Computed values

Zr₃Pd₄As₄ (No. 121) was studied in LDA, where its volume per atom equals 19.6 Å^3/atom.

Within SevenNet-l3i5 (machine-learned potential), chalcopyrite ZnSiAs₂ is found to have a volume per atom of 22.3 Å^3/atom.

NaSrInF₆ (No. 149) (under an applied pressure of 2.5 GPa) was studied in LDA, where its volume per atom equals 14.4 Å^3/atom.

Within HSE, SrAu (No. 166) is found to have a volume per atom of 36.6 Å^3/atom. Experiment gives SrAu (P21/m) a volume of 29.10 Å³/atom (diffraction).

antifluorite Na₂O was studied in LDA, where its volume per atom equals 13.2 Å^3/atom. Measurements on it find a volume of 14.25 Å³/atom (diffraction).

Within GGA-PBEsol, cubic Laves phase NbCo₂ is found to have a volume per atom of 12.2 Å^3/atom. In experiments on NbCo2 (Fd-3m), the volume is 12.95 Å³/atom (diffraction).

Within rVV10, Ca2AsPS6 (R3) is found to have a volume per atom of 24.5 Å^3/atom.

SrHgSi (No. 194) (+0.8% uniaxial strain parallel to [0001]) was studied in r²SCAN, where its volume per atom equals 26.3 Å^3/atom.